Computed values

Q: What does GGA-PBEsol give for AgInPt3O8 in R3m?
A: The a is 6.181 Å and the lattice constant c is 14.99 Å.

Task: estimate the GGA-PBEsol result for the (001) surface plane of ordered Hf0.5Zr0.5O2 in P21 (5.2 Å film).
Answer: surface energy per unit area 2.60 J m⁻²

Q: What does GGA-PBE give for the (001) surface plane of ZnS in P42/mnm (15.2 Å film)?
A: The conduction band minimum below the vacuum level is 3.64 eV.
Measurements on ZnS (phase not stated) find an electron affinity of 3.9 eV (300 K).

Q: What does r²SCAN give for the (010) surface plane of CrTaN2 in Cm (6.2 Å film) (remark: not the ground state)?
A: The density of electronic states g(E) within roughly 0.2 eV on either side of the Fermi level is 0.475 states/eV per atom, the spin polarisation in the vicinity of the Fermi level is 1.44 % and the largest on-site spin moment is 2.086 μB.

Task: estimate the HSE03 result for an atomically thin sheet of GeBi2Te4 in R-3m (1 layer).
Answer: calculated band gap 1.27 eV
Experiment gives bulk GeBi2Te4 (R-3m) a band gap of 0.2 eV.

Task: estimate the r²SCAN result for the (001) surface plane of B1 ZnO (13.0 Å film).
Answer: conduction band minimum below the vacuum level 4.16 eV
Measurements on ZnO (P63mc) find an electron affinity of 4.2 eV (approximate).

Task: estimate the r²SCAN result for a neutral In vacancy (site 1 of 2) in In2AlN3 in P3m1 (24-atom cell).
Answer: calculated HOMO-LUMO gap 0.110 eV

Task: estimate the LDA result for an atomically thin sheet of CdI2-type SnSe2 (3 layers).
Answer: mh* (harmonic average over directions) 1.208 m_0